With r2SCAN, we obtain for O8Sc4Ti [No. 12] (+1.5% biaxial strain in the (010) plane) (remark: without LO-TO splitting) a top zone-centre optical mode of 703 cm⁻¹. In experiments on unstrained Mg2GeO4 (Fd-3m), the highest zone-centre phonon is 777 cm⁻¹ (powder, Raman). With PET-OMAD-S (machine-learned potential), we obtain for Mg2GeO4 [Fd-3m] (+3% uniaxial strain along [001], other dimensions held) (remark: without LO-TO splitting) a top zone-centre optical mode of 728 cm⁻¹. With PBEsol, we obtain for GePW2 [No. 99] (remark: without LO-TO splitting) a top zone-centre optical mode of 316 cm⁻¹. With r2SCAN, we obtain for Ga5In2N7 [No. 160] (remark: without LO-TO splitting) a top zone-centre optical mode of 731 cm⁻¹. With MACE-MPA-0 (machine-learned potential), we obtain for Al2ScZr3 [No. 115] (remark: without LO-TO splitting) a top zone-centre optical mode of 205 cm⁻¹. With SevenNet-0 (machine-learned potential), we obtain for Cu2InSScSe3 [No. 1] (on the lattice of Cu2InAlSe3S) (remark: without LO-TO splitting) a top zone-centre optical mode of 312 cm⁻¹. With r2SCAN, we obtain for CsF6KPb [No. 156] (-3% biaxial strain in the (0001) plane) (remark: without LO-TO splitting) a top zone-centre optical mode of 514 cm⁻¹. Calculations on CsS2V [No. 15] (-3% uniaxial strain along [010], other dimensions held) with SevenNet-l3i5 (machine-learned potential) (remark: without LO-TO splitting) yield a top zone-centre optical mode of 453 cm⁻¹. Calculations on Br2ClInSr [No. 11] with PBEsol (remark: without LO-TO splitting) yield a top zone-centre optical mode of 185 cm⁻¹. With PBEsol, we obtain for ordered Ba0.5Ca0.5F [No. 166] (+1.6% uniaxial strain along [11-20]) (remark: without LO-TO splitting) a top zone-centre optical mode of 311 cm⁻¹. With Stillinger-Weber (force field), we obtain for Cd3SeTe3Zn [No. 8] (remark: without LO-TO splitting) a top zone-centre optical mode of 283 cm⁻¹. Calculations on MgPb3Sn2Se6 [P3m1] (+3.6% shear strain between [11-20] and [1-100]) with PET-OMAD-S (machine-learned potential) (remark: without LO-TO splitting) yield a top zone-centre optical mode of 238 cm⁻¹. With PBEsol, we obtain for elpasolite AlH6K2Li (remark: without LO-TO splitting) a top zone-centre optical mode of 1481 cm⁻¹. Calculations on InAl3P2Sb2 [Cm] (+2.25% shear strain between [010] and [001]) with HSE06 (remark: without LO-TO splitting) yield a top zone-centre optical mode of 395 cm⁻¹. With r2SCAN, we obtain for Hf2TiSnC4 [P3m1] (remark: without LO-TO splitting) a top zone-centre optical mode of 745 cm⁻¹. In experiments on unstrained Ga2O3 (β, C2/m), the highest zone-centre phonon is 763 cm⁻¹ (298 K, Ag(10), highest Raman-active mode). Calculations on Ga2O3 [Pnma] (on the lattice of Sc2O3) with PBEsol (remark: without LO-TO splitting) yield a top zone-centre optical mode of 786 cm⁻¹. With PET-OMAD-S (machine-learned potential), we obtain for SrTiN2 [R-3m] (remark: without LO-TO splitting) a top zone-centre optical mode of 627 cm⁻¹. Calculations on ordered Sn0.5Ge2.5Nb2 [No. 160] with PET-MAD-S 1.6 (machine-learned potential) (remark: without LO-TO splitting) yield a top zone-centre optical mode of 259 cm⁻¹. Calculations on MgSeO4 [I-4] with PET-OMAD-S (machine-learned potential) (remark: without LO-TO splitting) yield a top zone-centre optical mode of 890 cm⁻¹. Calculations on ScZr2 [I4/mmm] with vdW-DF2 (remark: without LO-TO splitting) yield a top zone-centre optical mode of 150 cm⁻¹. With PET-OMat-S (machine-learned potential), we obtain for Cu2InO2ScTe2 [No. 99] (at 15 GPa) (remark: without LO-TO splitting) a top zone-centre optical mode of 562 cm⁻¹. Calculations on GdO2Sc [No. 166] (on the lattice of LuScO2) with PBEsol (remark: without LO-TO splitting) yield a top zone-centre optical mode of 666 cm⁻¹. With PET-OMat-S (machine-learned potential), we obtain for A15 trimolybdenum silicide [No. 223] (remark: without LO-TO splitting) a top zone-centre optical mode of 325 cm⁻¹. With r2SCAN, we obtain for ordered Rb0.5Li0.5Br [No. 71] (-0.75% uniaxial strain along [100]) (remark: without LO-TO splitting) a top zone-centre optical mode of 373 cm⁻¹. With PET-OMAD-S (machine-learned potential), we obtain for HfNiP [P-6m2] (+2.4% biaxial strain in the (0001) plane, other dimensions held) (remark: without LO-TO splitting) a top zone-centre optical mode of 394 cm⁻¹. With r2SCAN, we obtain for Mg2N2Sr [No. 164] (+2% biaxial strain in the (0001) plane) (remark: without LO-TO splitting) a top zone-centre optical mode of 502 cm⁻¹. Calculations on AcLiPb2Se4 [No. 139] with SevenNet-l3i5 (machine-learned potential) (remark: without LO-TO splitting) yield a top zone-centre optical mode of 134 cm⁻¹. Calculations on AcCsSeTe [No. 160] (-0.5% uniaxial strain along [11-20]) with r2SCAN (remark: without LO-TO splitting) yield a top zone-centre optical mode of 132 cm⁻¹. With PET-OMat-S (machine-learned potential), we obtain for cubic BaMoO3 (+1% uniaxial strain along [001]) (remark: without LO-TO splitting) a top zone-centre optical mode of 477 cm⁻¹. Calculations on Cr3Si (trichromium silicide) [No. 225] (+1.6% uniaxial strain along [001]) with LDA (remark: doubtful; without LO-TO splitting) yield a top zone-centre optical mode of 405 cm⁻¹. Calculations on CrHf2In [No. 123] (+1.6% uniaxial strain along [100]) with HSE06 (remark: without LO-TO splitting) yield a top zone-centre optical mode of 237 cm⁻¹. Measurements on unstrained Ge (4-layer polytype, P63/mmc) find a highest zone-centre phonon of 299 cm⁻¹ (powder, Raman). Calculations on 2H-germanium (+2.4% biaxial strain in the (11-20) plane, other dimensions held) with r2SCAN (remark: without LO-TO splitting) yield a top zone-centre optical mode of 284 cm⁻¹.